Simulation summary

formula & space group & theory & bulk elastic modulus [GPa] & measured \\
\hline
CaPtAl$_6$ & #123 & r²SCAN & 85 & - \\
Ba$_3$NiSb$_2$O$_9$ & #164 & r²SCAN & 142 & - \\
D022-TiGa$_3$ & - & r²SCAN & 113 & - \\
B$_4$C & #8 & r²SCAN & 246 & B4C (rhombohedral, R-3m): bulk modulus = 254 GPa (298 K) \\
In$_3$GaP$_4$ & #215 & r2SCAN+rVV10 & 75 & - \\
GaTi$_3$N$_2$ & #194 & r²SCAN & 195 & - \\
D022-MgAl$_3$ & - & GGA-PBEsol & 69 & - \\
Cd$_2$Pb$_2$Sb$_3$P & #5 & r2SCAN+rVV10 & 44 & - \\
RbSbS3 & P21 & r2SCAN+rVV10 & 19 & - \\
Bi$_3$VO$_7$ & #2 & r²SCAN & 36 & - \\
alpha-Ta$_5$Si$_3$ & #140 & r²SCAN & 230 & - \\
α-Zn$_3$V$_2$O$_8$ & - & r²SCAN & 131 & bulk modulus = 115 GPa (powder, high-pressure XRD to 15 GPa) \\